Simulation summary

We ran LDA on Bi3N5 in Imm2 and found that its average volume per atom is 14.8 Å^3/atom. We ran rev-vdW-DF2 on a sheet of SnS2 (on the lattice of PtS2) and found that its theoretical energy gap is 1.31 eV. We ran HSE06@PBE on AlMg4NbO8 in I-4 and found that its theoretical minimum direct energy gap is 5.164 eV. When a 2D slab of S8Sn3Zr (in-plane uniaxial ε = +0.75%, ⊥ shortest lattice translation) is calculated with LDA (remark: doubtful: the differences between the cells may be largely numerical noise or rounding), the direction-averaged hole mass m_h (harmonic mean) is 0.355 m_0. We ran PBE on Cd2SeTe in P3m1 and found that its ΔE_f is -0.50 eV/atom. We ran LDA on Al6PAs5 in P3m1 and found that its cell length a is 3.968 Å, its lattice constant c is 19.43 Å, its calculated density is 3.556 g/cm3 and its average nearest-neighbor distance is 2.420 Å. We ran PBEsol on Mn2PdNiSb2 in P-62m and found that its calculated density is 8.640 g/cm3, its average nearest-neighbor distance is 2.600 Å, its cell length a is 6.670 Å, its lattice constant c is 7.758 Å and its mean Pd-site bond distance (CN = 12) is 2.888 Å. When rock-salt sodium bromide is calculated with PBEsol0, the theoretical minimum direct energy gap is 5.990 eV. In experiments on it, the band gap is 7.5 eV (rock-salt, approximate). When AlRu5Ta2Ti2 in Amm2 (+1% strain applied along the [001] axis) is calculated with r2SCAN, the d_max from Ru to its first coordination shell is 3.126 Å and the mean strain normal to the load axis is -0.292 %. When Ta2SbVO10 in Pm is calculated with PBEsol, the direction-averaged hole mass m_h (harmonic mean) is 1.763 m_0. We ran MACE-MPA-0 (machine-learned potential) on Co3Cu3FeW in P-4m2 and found that its average volume per atom is 11.8 Å^3/atom. We ran PBE on ordered In0.5Al0.5As0.25Sb0.75 in Imm2 (1 GPa) and found that its electronic density of states near the Fermi level (within about 0.2 eV) is 0.489 states/eV per atom. When zinc-blende GaP in F-43m (on the lattice of AlP) is calculated with LDA (remark: without LO-TO splitting), the maximum zone-center phonon frequency (no LO-TO splitting) is 355 cm⁻¹. As measured, unstrained GaP (zinc blende, F-43m) has a highest zone-centre phonon of 367 cm⁻¹ (Raman spectroscopy). When Co5Ru in P2/m is calculated with revPBE, the electronic density of states near the Fermi level (within about 0.2 eV) is 1.346 states/eV per atom, the spin polarisation near the Fermi level is -46.90 % and the maximum site-projected spin moment is 1.825 μB. When ordered Hf0.75Ti0.25Ge in Cmmm is calculated with MACE-MPA-0 (machine-learned potential), the average volume per atom is 19.1 Å^3/atom. When Ni5Sr in P6/mmm is calculated with PBEsol, the electronic density of states near the Fermi level (within about 0.2 eV) is 1.241 states/eV per atom, the spin polarisation near the Fermi level is -49.23 % and the maximum site-projected spin moment is 0.504 μB. When Ni3Au in Pm-3m is calculated with PET-OMat-S (machine-learned potential), the wavenumber of the lowest-lying optical phonon at the Brillouin zone centre (negative if imaginary) is 134.8 cm⁻¹. We ran PBE on MoO9W2 in Cmmm ((001) in-plane biaxial strain of +1%, no out-of-plane cell relaxation) and found that its theoretical energy gap is 0.26 eV. When Cs2NaLaCl6 (cesium sodium lanthanum chloride) in P4/mmm is calculated with PBEsol, the VRH shear modulus G is 9.72 GPa, the Young's modulus (Voigt–Reuss–Hill average) is 25.02 GPa, the elastic modulus C11 is 28.65 GPa, the elastic modulus C12 is 17.11 GPa and the elastic modulus C13 is 7.95 GPa. We ran PBE on BaO6PbSn2 in Amm2 and found that its m_e* is 0.24 m_0. We ran PBEsol on SrHfO3 (strontium hafnate) in Imma (-1% strain applied along the [100] axis) and found that its average volume per atom is 13.4 Å^3/atom. When h-barium titanate is calculated with HSE06, the theoretical minimum direct energy gap is 3.310 eV. Measurements on BaTiO3 (P4mm) find a smallest direct gap of 3.05 eV (298 K, optical absorption). We ran GFN1-xTB (tight binding) on GeSi3 in R3m (-0.75% biaxial strain in the (0001) plane) (remark: without LO-TO splitting) and found that its maximum zone-center phonon frequency (no LO-TO splitting) is 454 cm⁻¹. Measurements on Si0.75Ge0.25 (diamond-type random alloy, Fd-3m) find a highest zone-centre phonon of 502 cm⁻¹ (film, 300 K, Raman scattering). When CPbSSn in P3m1 is calculated with rev-vdW-DF2, the cell length a is 3.673 Å, the lattice constant c is 8.141 Å, the calculated density is 6.461 g/cm3 and the average nearest-neighbor distance is 2.425 Å. When CdSiO3 (cadmium metasilicate) in C2/m is calculated with PBE+D3(BJ), the average volume per atom is 12.1 Å^3/atom. In the lab, CdSiO3 (P21/c) shows a volume of 12.62 Å³/atom (293 K, diffraction). When N2O8Zn3 in P21/c is calculated with PBEsol, the mean N-site bond distance (CN = 4) is 1.382 Å. When Cu2O (cuprous oxide) in Fm-3m is calculated with PBE (remark: doubtful: the cell is unstable against strain in DFT), the elastic modulus C11 is 150.8 GPa, the elastic modulus C12 is 104.6 GPa and the elastic modulus C44 is -21.93 GPa. When Fe4O11Sr4 in Cmmm (-1% strain applied along the [001] axis) is calculated with r2SCAN, the total magnetic moment per atom is 0.92 μB/atom. We ran PBE on C2TaW in P-6m2 and found that its ΔE_f is -0.17 eV/atom. We ran PBEsol on Co2KO6Sc in P4/mmm (in the unit cell of KYCo2O6) and found that its theoretical energy gap is 0.00 eV. We ran PW91 on Co7Ge6Ti4 in Im-3m (remark: doubtful) and found that its electronic density of states near the Fermi level (within about 0.4 eV) is 0.631 states/eV per atom. We ran PBEsol on ZrAlB4 in Pmmm (-1% biaxial strain in the (001) plane) and found that its electronic density of states near the Fermi level (within about 0.2 eV) is 0.148 states/eV per atom, its E_strained − E_unstrained is 3.134 meV per atom and its average of the two in-plane principal stresses (tension taken as positive) is -5.355 GPa.